DFT results

rhombohedral Sc₄AgNi₂Mg [No. 166]
functional: PET-OMat-S (machine-learned potential)
formation energy per atom: -0.3 eV/atom

1T-TiS₂, uniaxially strained by +2% along [0001]
functional: DFT (LDA)
volume per atom: 18 Å^3/atom
expt.: unstrained TiS2 (P-3m1): volume = 19.14 Å³/atom (diffraction)

orthorhombic In₄BPAs₄ [No. 44]
functional: PET-MAD-S 1.6 (machine-learned potential)
lowest ω_opt(Γ) (< 0 if imaginary): 19.94 cm^-1

tetragonal Sr₂RhZnN [No. 123]
functional: MACE-MPA-0 (machine-learned potential)
elastic stiffness constant C44: 21.56 GPa
Voigt-Reuss-Hill Poisson ratio ν_VRH: 0.274
polycrystalline longitudinal sound velocity: 3.946 km s⁻¹
isotropic aggregate VS: 2.203 km s⁻¹
Debye temperature ΘD from the average sound velocity: 256.8 K

HfZrTi2Pd2 [I4/mmm], I4/mmm order with 80% unlike pairs
functional: DFT-PBEsol
N(E) within ~0.4 eV of EF: 0.761 states/eV per atom
configurational energy relative to the ordered I4/mmm structure containing 100% unlike pairs: 0.124 meV atom⁻¹

rhombohedral Ti₂PtAl₃ [No. 166]
functional: MACE-MPA-0 (machine-learned potential)
compression modulus: 154 GPa

cubic TaIrCoZn [No. 216]
functional: DFT (LDA)
calculated bandgap: 0.0 eV

orthorhombic AgZnCdTlS₄ [No. 40]
functional: DFT-PBEsol
formation energy per atom: -0.4 eV/atom

trigonal PdV₇Ge₄ [No. 164]
functional: MACE-MPA-0 (machine-learned potential)
elastic stiffness constant C44: 47.05 GPa
Voigt-Reuss-Hill Poisson ratio ν_VRH: 0.378
polycrystalline longitudinal sound velocity: 5.393 km s⁻¹
isotropic aggregate VS: 2.387 km s⁻¹
Debye temperature ΘD from the average sound velocity: 334.7 K

Ga7N5P2 [I-4m2], -1% uniaxial strain along [001]
functional: DFT-r2SCAN
N(E) within ~0.4 eV of EF: 0.062 states/eV per atom
E_strain: 0.617 meV atom⁻¹
σ_uniaxial (tensile > 0): -1.248 GPa

HgN2 [C2/m]
functional: DFT-r2SCAN
lattice parameter along the a axis: 3.562 Å
cell length b: 5.852 Å
unit cell dimension c: 7.602 Å
density: 4.821 g/cm³
nearest-neighbor distance averaged over all atoms: 1.871 Å
cell angle beta (conventional cell): 96.41 deg

tetragonal Mg₂Pt₂ZnIn [No. 115], pressurized to 2 GPa
functional: DFT-r2SCAN
lattice parameter along the a axis: 4.339 Å
unit cell dimension c: 6.174 Å
density: 8.844 g/cm³
nearest-neighbor distance averaged over all atoms: 2.650 Å
minimum first-shell coordination distance d_min of Zn: 2.624 Å
maximum distance from Zn to its first-shell neighbors: 2.624 Å

hexagonal AgCuSe [No. 194]
functional: DFT-PBEsol
volume per atom: 17 Å^3/atom
expt.: AgCuSe (Pmmn): volume = 17.57 Å³/atom (diffraction)

Ga4As3F3 [Cm]
functional: GLLB-SC
remark: doubtful: the cells may differ in a second way, such as a distortion that only some of them made, so their differences needn't come from the stated change
direction-averaged hole mass mh (harmonic mean): 0.188 m_e

Ba2Ti2SnO8 [C2/m]
functional: DFT-PBEsol
lowest ω_opt(Γ) (< 0 if imaginary): -52.11 cm^-1
relative permittivity εr (electronic contribution, averaged over directions): 4.474
zero-frequency electronic refractive index (directional average): 2.115

Ba3GeS4 [P4/mmm], on the lattice of Ba3SnS4
functional: DFT-r2SCAN
me*: 0.29 m_e

orthorhombic PdPtNi₄B₂ [No. 38], +1.6% isotropic strain within the (001) plane
functional: PET-OMat-S (machine-learned potential)
E_strain: 3.539 meV atom⁻¹
average in-plane normal stress (+ tensile, − compressive): 3.447 GPa

orthorhombic Ag₃ZrSe₄ [No. 42]
functional: DFT-HSE06
N(E) within ~0.4 eV of EF: 0.570 states/eV per atom

orthorhombic La₂PtAu [No. 26]
functional: DFT-r2SCAN
N(E) within ~0.2 eV of EF: 0.787 states/eV per atom

TaPd2Cu [P4/mmm], on the lattice of TaAu2Cu
functional: DFT-HSE06
N(E) within ~0.2 eV of EF: 0.402 states/eV per atom
average electron speed at the Fermi level: 7.186 10⁵ m/s

tetragonal UWN₄ [No. 123]
functional: DFT-PBEsol
lowest ω_opt(Γ) (< 0 if imaginary): -476.6 cm^-1

trigonal ordered Cs₁.₅Na₁.₅As [No. 156]
functional: DFT-r2SCAN
formation energy per atom: -0.5 eV/atom

tetragonal Co₅Ir [No. 123], -1% isotropic strain within the (001) plane
functional: DFT-r2SCAN
N(E) within ~0.2 eV of EF: 0.833 states/eV per atom
spin polarization near EF: -58.49 %
maximum atom-resolved spin moment: 1.999 μ_B

cubic TaNi₅ [No. 216]
functional: DFT-HSE06
calculated bandgap: 0.0 eV

hexagonal ordered SrAgP₀.₅Sb₀.₅ [No. 187], +1.5% isotropic strain within the (101̄0) plane
functional: BEEF-vdW
calculated bandgap: 0.0 eV

rhombohedral Al₆TeO₁₂ [No. 148]
functional: DFT-PBEsol
calculated bandgap: 3.4 eV

rhombohedral Ga₂B₂P₃Sb [No. 160], +3% isotropic strain within the (0001) plane
functional: DFT-PBEsol
E_strain: 20.86 meV atom⁻¹
average in-plane normal stress (+ tensile, − compressive): 6.128 GPa

Pb2LiCuS2F2 [P-4m2]
functional: DFT-HSE06
lattice parameter along the a axis: 3.973 Å
unit cell dimension c: 8.800 Å
density: 7.017 g/cm³
nearest-neighbor distance averaged over all atoms: 2.470 Å
minimum first-shell coordination distance d_min of F: 2.521 Å
maximum distance from F to its first-shell neighbors: 2.809 Å

tetragonal PtAgRu₆ [No. 123]
functional: r2SCAN+SOC
N(E) within ~0.2 eV of EF: 1.250 states/eV per atom

trigonal Ta₃Co₇FeAl [No. 156]
functional: DFT (LDA)
remark: doubtful: it includes the strain energy of another functional's geometry
formation energy per atom: -0.3 eV/atom

orthorhombic VFe₂C [No. 33], uniaxially strained by -1.5% along [100]
functional: DFT-PBEsol
volume per atom: 9 Å^3/atom

rhombohedral YLuO₃ [No. 167]
functional: SevenNet-l3i5+D3(BJ) (machine-learned potential)
lowest ω_opt(Γ) (< 0 if imaginary): -185.5 cm^-1